Simulation summary

wurtzite cadmium selenide by GW (G0W0@PBE) -> theoretical direct band gap 1.336 eV [measured: band gap = 1.8 eV (hexagonal)]
GeSi2O6 [C2, no. 5], under biaxial strain of +2.4% in the (001) plane by DFT-PBEsol -> theoretical direct band gap 4.861 eV
ordered AlP0.75As0.25 [R3m, no. 160], sheared by +4.5% between the [0001] and [11-20] axes by HSEsol -> theoretical direct band gap 2.655 eV
γ-potassium nitrate, +3% uniaxial strain parallel to [1-100] by HSE06@PBE -> theoretical direct band gap 5.095 eV
rutile germanium oxide [P4_2/mnm, no. 136], under biaxial strain of +0.5% in the (001) plane by DFT-PBE -> theoretical direct band gap 1.101 eV [measured: unstrained GeO2 (rutile, P42/mnm): band gap = 4.6 eV (single crystal, spectroscopic ellipsometry)]
nitratine (NaNO3) [R-3c] by HSE06@PBE -> theoretical direct band gap 5.640 eV
ordered Si0.5Ge2.5N4 [Pm, no. 6], under biaxial strain of +1.5% in the (001) plane by HSE06@PBE -> theoretical direct band gap 3.858 eV
wurtzite GaP [P63mc], +1.5% biaxial strain in the (0001) plane by GW (G0W0@PBE) -> theoretical direct band gap 1.852 eV [measured: GaP (wurtzite, P63mc): band gap = 2.13 eV (nanostructure, 4 K)]
ZrTi3O8 [P-4m2], -2.4% biaxial strain in the (001) plane by PW91 -> theoretical direct band gap 2.418 eV
ordered Mg0.5Cd0.25Zn0.25O [C2/m, no. 12], under biaxial strain of -1% in the (100) plane by HSE06+D3(BJ)-ATM -> theoretical direct band gap 3.070 eV
ordered Ge0.5Si0.5O2 [I-4, no. 82], under biaxial strain of +1.5% in the (001) plane by DFT-r2SCAN -> theoretical direct band gap 5.459 eV
ordered W0.5Mo0.5S0.5Te1.5 [P3m1, no. 156], under biaxial strain of -1% in the (0001) plane by PBEsol0 -> theoretical direct band gap 1.556 eV
AlB5N6 [Pm, no. 6] by HSEsol -> theoretical direct band gap 3.860 eV
HfSnSSe3 [P3m1, no. 156], under 1.5 GPa by B3LYP -> theoretical direct band gap 2.343 eV
NaLaHf2O6 [Fm-3m, no. 225] by DFT-HSE06 -> theoretical direct band gap 4.654 eV
ordered Sc0.5In0.5N [R-3m, no. 166], under biaxial strain of -1.2% in the (0001) plane by DFT-PBEsol -> theoretical direct band gap 2.681 eV